[DFT-LDA] cubic FeAl(110) slab in Pm3̄m, 4.0-Å-thick slab: workfunction = 4.61 eV
[DFT (r2SCAN)] L12 Fe₃Pt(111) slab in Pm3̄m, 8.6-Å-thick slab: workfunction = 4.93 eV
[DFT (r2SCAN)] WC-type MoN(112̄0) slab, 4.3-Å-thick slab: workfunction = 4.04 eV [experimental value: MoN (phase not stated): work function = 5.33 eV (capacitor top electrode material)]
[DFT (PBE)] delafossite PdCoO₂(112̄0) slab, 7.2-Å-thick slab: workfunction = 4.69 eV [experimental value: PdCoO2 (R-3m): work function = 7.8 eV (single crystal, (0001) face, scanning tunnelling microscopy)]